Simulation summary

In2Ge2Te7 [Fd-3m, cubic]
functional: r2SCAN meta-GGA
V/N: 32.1 Å3/atom

C14H14Cl2N2OZn [P-1, triclinic]
functional: r²SCAN+D3(BJ)
V/N: 10.6 Å3/atom
measured: volume = 11.29 Å³/atom (293 K, diffraction)

orthorhombic SiS2 [Ibam, orthorhombic]
functional: HSE06+D3
V/N: 26.1 Å3/atom
measured: volume = 24.65 Å³/atom (diffraction)

Fe5Co2Pd [I-4m2, tetragonal], +0.5% biaxial strain in the (001) plane
functional: SevenNet-0 (machine-learned potential)
remark: doubtful: it relaxed to a cell whose proportions differ from the given one's by over 8%
V/N: 11.9 Å3/atom